formula & symmetry & system & functional & remark & result & experiment \\
\hline
K$_2$PbSnO$_3$ & C2 & - & PBE+D3(BJ) & - & V/N 21.3 Å3/atom & - \\
trigonal ordered GaSe$_{0.5}$S$_{0.5}$ & P3m1, no. 156 & at p = 4.5 GPa & r²SCAN+rVV10 & - & m$_h$* (harmonic average over directions) 0.310 m_0 & - \\
Al2AsSb & Pmn21 & - & DFT (r2SCAN) & - & lowest zone-centre optic mode frequency (negative when imaginary) 66.27 cm-1 & - \\
orthorhombic ZnSO$_4$ & Pnma, no. 62 & uniaxial strain ∥ [010]: +0.8% & DFT (PBEsol) & - & distance from sulfur to the furthest atom in its first coordination sphere 1.516 Å; average lateral strain -0.157 % & - \\
orthorhombic Sn$_2$Cs$_2$Cl$_5$Br & Cmmm, no. 65 & - & PET-OMAD-S (machine-learned potential) & without LO-TO splitting & highest phonon wavenumber at q = 0 (without LO–TO splitting) 232 cm-1 & - \\
trigonal Sn$_2$CuAu & P-3m1, no. 164 & ε$_{biax}$ = +3% in the (10-10) plane & DFT (PBEsol) & - & cell length c 5.391 Å; crystallographic density D$_x$ 9.929 g/cm3; ⟨d$_{NN}$⟩ 2.703 Å; minimum distance from Sn to its nearest neighbors 2.711 Å; distance from tin to the furthest atom in its first coordination sphere 2.849 Å; strain perpendicular to the (10-10) plane -3.278 % & unstrained Sn2CuAu (P-3m1): a = 4.26, c = 5.269 Å (single crystal, X-ray diffraction) \\
ScCo2 & Fd-3m & - & SevenNet-l3i5 (machine-learned potential) & without LO-TO splitting & highest phonon wavenumber at q = 0 (without LO–TO splitting) 257 cm-1 & - \\
monoclinic ordered Sn$_{0.75}$Ge$_{0.25}$S$_2$ & P2/m, no. 10 & - & PBE+D3 & - & m$_h$* (harmonic average over directions) 0.833 m_0 & - \\
AgBS2 & I-42d & - & DFT (PBE) & without LO-TO splitting & highest phonon wavenumber at q = 0 (without LO–TO splitting) 625 cm-1 & - \\
rhombohedral CaCN$_2$ & R-3m, no. 166 & uniaxial strain ∥ [11-20]: +1.2% & DFT (PBE) & - & cell length c 14.84 Å; crystallographic density D$_x$ 2.223 g/cm3; ⟨d$_{NN}$⟩ 1.547 Å; minimum distance from C to its nearest neighbors 1.237 Å; distance from carbon to the furthest atom in its first coordination sphere 1.237 Å; average lateral strain -0.278 % & unstrained CaCN2 (CsCl2I type, R-3m): a = 3.67, c = 14.85 Å; unstrained CaCN2 (hexagonal, R-3m): density = 2.29 g/cm³ (298 K) \\
tetragonal PbHfGe$_2$ & P-4m2, no. 115 & - & rSCAN & doubtful: it includes the strain energy of another functional's geometry & heat of formation 0.34 eV/atom & - \\
tetragonal Si$_2$CGe & I-42d, no. 122 & - & DFT (LDA) & - & lowest zone-centre optic mode frequency (negative when imaginary) 155.2 cm-1 & - \\